Simulation summary

rhombohedral Pb$_{2}$SeTe [R$\bar{3}$m, #166] by HSE06 => computed band gap 0.98 eV; vs observed: PbSe0.5Te0.5 (alloy, Fm-3m): band gap 0.3 eV (300 K, optical gap)
Co4Pt6Ni2CuAu3 [P1] by HISS => computed band gap 0.00 eV
BaSbSe2F [P21/c] by DD-RSH-CAM => computed band gap 2.39 eV
tetragonal SrCu$_{2}$O$_{2}$ [I4$_{1}$/amd, #141], (001) biaxial strain, ε = +2% by AM05 => computed band gap 1.79 eV; vs observed: unstrained SrCu2O2 (I41/amd): band gap 3.3 eV (298 K)
monoclinic InPO [C2/m, #12] by evGW0@r2SCAN => computed band gap 1.35 eV
cubic RaSrCaFeO$_{6}$ [F$\bar{4}$3m, #216] by r²SCAN => computed band gap 0.00 eV
rhombohedral CS$_{14}$ [R$\bar{3}$m, #166], P = 1.5 GPa by HSE06+D3 => computed band gap 3.50 eV
In4S2Se3Te [Pm], at 4.5 GPa by r2SCAN+D3(BJ) (remark: doubtful: the gap is so narrow that the bands may be crossed or inverted) => computed band gap 0.03 eV
rhombohedral InB$_{4}$P$_{3}$As$_{2}$ [R3m, #160] by LDA => computed band gap 0.00 eV
cubic Cs$_{2}$LiLuI$_{6}$ [Fm$\bar{3}$m, #225] by HSE06 => computed band gap 4.35 eV
tetragonal BeMnTe$_{2}$ [I$\bar{4}$2d, #122], in the unit cell of BeZnTe$_{2}$ by PBEsol+DMFT => computed band gap 2.50 eV
triclinic C$_{4}$H$_{5}$NO$_{4}$Se [P$\bar{1}$, #2], +1.6% uniaxial strain parallel to [010] by DD-PBE0 => computed band gap 5.61 eV